As measured, bulk ZnF2 (P42/mnm) has a band gap of 7.0 eV.
Q: What does HSE06@PBE give for the rutile ZnF2 (001) surface [P4_2/mnm] (slab thickness = 4.7 Å)?
A: The calculated E_g (direct) is 6.366 eV.

Experiment gives MoTe2 (P63/mmc) a smallest direct gap of 1.06 eV (roughly, as the A exciton's energy, at an unstated temperature, by spectroscopic ellipsometry, on exfoliated multilayer flakes).
Q: What does rev-vdW-DF2 give for hexagonal MoTe2?
A: The calculated E_g (direct) is 1.018 eV.

Q: What does GGA-PBEsol give for the Al2Sc3N5 (100) surface [C2/m] (slab thickness = 13.2 Å)?
A: The calculated E_g (direct) is 0.965 eV.

Q: What does HSE06@PBE give for a sheet of ZnCl2 [P42/nmc] (1 layer)?
A: The calculated E_g (direct) is 5.819 eV.

Task: estimate the GGA-PBEsol result for the (010) surface of Ge5STe4 [Cm] (4.1 Å film) (remark: doubtful).
Answer: calculated E_g (direct) 0.541 eV

Task: estimate the HSE06 result for HgCd2SeTe2 [P3m1].
Answer: calculated E_g (direct) 0.538 eV

Experiment gives bulk SnSe2 (CdI2 type, P-3m1) a smallest direct gap of 1.62 eV (single crystal, 300 K, forbidden direct transitions, optical absorption edge).
Task: estimate the r2SCAN+rVV10 result for a 2D form of 1T-SnSe2 (1-layer).
Answer: calculated E_g (direct) 1.382 eV

Task: estimate the HSE06 result for the HfSnS3 (010) surface [Pnma] (slab thickness = 5.5 Å).
Answer: calculated E_g (direct) 2.452 eV

Q: What does r²SCAN give for Cd2HgZn2S5 [R3m]?
A: The calculated E_g (direct) is 1.054 eV.

Experiment gives bulk TiO2 (anatase, I41/amd) a smallest direct gap of 3.5 eV.
Q: What does revPBE give for the α-PbO2-type TiO2 (100) surface (slab thickness = 9.1 Å)?
A: The calculated E_g (direct) is 2.479 eV.

Q: What does GGA-PBE give for the (100) surface of GaAlN2 [Pmn21] (6.3 Å film)?
A: The calculated E_g (direct) is 2.200 eV.

Q: What does GGA-PBE give for the (010) surface of HfSnO4 [P21/c] (4.8 Å film)?
A: The calculated E_g (direct) is 2.410 eV.

Q: What does HSE06@PBE give for the Al2GaP3 (100) surface [Imm2] (slab thickness = 5.8 Å)?
A: The calculated E_g (direct) is 1.341 eV.

Q: What does r²SCAN give for the KO3Br (11-20) surface [R3m] (slab thickness = 14.8 Å)?
A: The calculated E_g (direct) is 4.447 eV.

Q: What does HSE06 give for the PbMgSSe (11-20) surface [R3m] (slab thickness = 6.1 Å)?
A: The calculated E_g (direct) is 1.447 eV.

Q: What does LDA give for a 2D form of ZrPI [P3m1] (layer count 2)?
A: The calculated E_g (direct) is 0.761 eV.

In the lab, GaSb (P63mc) shows a band gap of 0.84 eV (nanostructure, monochromated valence EELS onset).
Task: estimate the HSE06@PBE result for the wurtzite GaSb (11-20) surface (slab thickness = 10.8 Å).
Answer: calculated E_g (direct) 1.572 eV

Task: estimate the HSE06@PBE result for the (11-20) surface of LiBSe2 [P3m1] (3.5 Å film).
Answer: calculated E_g (direct) 3.546 eV

Task: estimate the PBE+D3(BJ) result for ZnSnTe2 [R3m].
Answer: calculated E_g (direct) 0.514 eV

Q: What does LDA give for InGaAl2N4 [I-4]?
A: The calculated E_g (direct) is 2.259 eV.

Task: estimate the HSE06 result for GeSiO4 [Cmmm].
Answer: calculated E_g (direct) 5.119 eV

As measured, bulk Sb2SeTe2 (R-3m) has a band gap of 0.34 eV (296 K, optical transmission).
Task: estimate the WC result for a 2D form of tetradymite-type Sb2SeTe2 (1-layer).
Answer: calculated E_g (direct) 0.911 eV

Q: What does GGA-PBEsol give for the (110) surface of Cs2GeF6 [Fm-3m] (9.7 Å film)?
A: The calculated E_g (direct) is 5.940 eV.

Q: What does HSE06@PBE give for SnSi2 [I-4m2]?
A: The calculated E_g (direct) is 0.826 eV.